Calculated properties

- CsTlO$_{2}$ in R-3m: DFT-PBEsol λ at an electron doping of 0.1 e/atom 1.11, ω$_{log}$ at an electron doping of 0.1 e/atom 13.8 meV, anisotropic T$_{c}$ at a doping of 0.1 electrons per atom 13.7 K, T$_{c}$ at 0.1 e/atom electron doping 13.5 K
- antiperovskite Li$_{3}$OBr in Pm-3m: r²SCAN+rVV10 EFG asymmetry parameter η at Li 0.00, quadrupole coupling constant C$_{Q}$ of ⁷Li 0.595 MHz
- Tl$_{2}$Mo$_{3}$Te$_{3}$ in P-6m2: r²SCAN+rVV10 (remark: the magnetic order is undecided) magnetic moment per atom 0.0 μB/atom
- Cs$_{2}$ThCl$_{6}$ in Fm-3m, gap: HSE06: the Bethe-Salpeter equation (on r²SCAN's bands) Bethe-Salpeter binding energy E$_{b}$ of the first singlet exciton 2.019 eV, energy of the first bright exciton relative to the lowest singlet exciton 340 meV, total oscillator strength of the first bright excitonic transition 0.83 per nm³, oscillator strength of the first bright exciton along its strongest polarization direction 0.8 per nm³, energy of the lowest singlet exciton relative to the lowest triplet 179.8 meV
- Rb$_{6}$Zn$_{2}$O$_{5}$ in C2/m: r²SCAN+rVV10 with independent particles and HSE06's gap IPA optical dielectric constant 3.06, Abbe number 15.4, spread in the absorption edge across light polarizations 0.75 eV, maximum theoretical power conversion efficiency (PCE) of a solar absorber layer 500 nm thick 4.1 %, optical absorption coefficient α at 589 nm 0.00 per μm
- CsAg$_{3}$O$_{2}$ in P-3m1: DFT (r2SCAN) calculated density 5.34 g/cc, cohesive energy 2.96 eV per atom
- YInTe3 in P3m1: optB86b-vdW magnetic moment per atom 0.0 μB/atom
- KAlTiO$_{4}$ in Pna2$_{1}$: DFT (r2SCAN) calculated density 2.65 g/cc, energy relative to competing phases 21 meV/atom, cohesive energy 5.97 eV per atom
- HgSiO$_{3}$ in R-3: hybrid DFT (HSE06) calculated band gap 1.8 eV
- Lu2Si2O7 in C2/m: DFT-PBEsol mean atomic volume 12 Å^3/atom; vs measured: volume 12.51 Å³/atom (293 K, diffraction)
- BaSn(PO4)2 in R-3: hybrid DFT (HSE06) calculated band gap 5.9 eV; vs measured: BaSn(PO4)2 (C2/m): optical gap 3.65 eV (UV absorption edge, UV-Vis absorption)
- Na$_{2}$LiAuTe$_{2}$ in Ibam: G0W0 with spin-orbit coupling calculated band gap 3.3 eV
- SrRuZnH$_{6}$ in R3m: r²SCAN, static, by perturbation theory static Kurtz–Perry effective NLO coefficient d$_{KP}$ 10.83 pm/V, largest static nonlinear optical coefficient d for parallel polarisations 15.78 pm/V
- Tl$_{2}$Pd$_{3}$AuSe$_{6}$ in P-3m1: DFT (r2SCAN) ħω_p (r²SCAN) 1.95 eV, line resistivity at 8 nm linewidth and 300 K (square cross-section, r2SCAN) 551.9 μΩ·cm, phonon contribution to the resistivity at 77 K (Ziman formula, r2SCAN meta-GGA) 121.51 μΩ·cm, r2SCAN phonon-limited TCR at room temperature 0.34 % per K, τ$_{Drude}$ (300 K, r2SCAN) 2.4 fs, electrical resistivity anisotropy ratio (max/min) 1.08
- SrTiN2 in P4/nmm: hybrid DFT (HSE06) heat of formation -1.5 eV per atom
- ThGeTe in P4/nmm: r²SCAN+rVV10 heat of formation -1.1 eV per atom
- Sr$_{2}$Ga$_{2}$S in R-3m: DFT-PBEsol resistivity of a square wire of width 8 nm at room temperature 62.6 μΩ·cm
- La2MgSn2 in P4/mbm: DFT (r2SCAN) mean atomic volume 30 Å^3/atom
- CaGa2AsH2 in P1: DFT (r2SCAN) calculated Kane energy at the minimum direct band gap 6.05 eV, calculated energy of the absorption threshold above the fundamental gap 0.14 eV
- ZrSn$_{2}$S$_{6}$ in P-3m1: DFT (r2SCAN) mean atomic volume 24 Å^3/atom
- rhombohedral NaSc(SO₄)₂ in #146: r²SCAN+rVV10 lowest zone-center optical phonon frequency 34 cm-1, maximum phonon frequency ω$_{max}$ at Γ (with NAC) 1354 cm-1
- GeBrCl in Pmn2$_{1}$: optB88-vdW calculated band gap 2.1 eV
- RbKWO$_{4}$ in Cm: DFT (r2SCAN) heat of formation -2.4 eV per atom
- Cs$_{6}$OS$_{2}$ in I4/m: r²SCAN+rVV10 magnetic moment per atom 0.0 μB/atom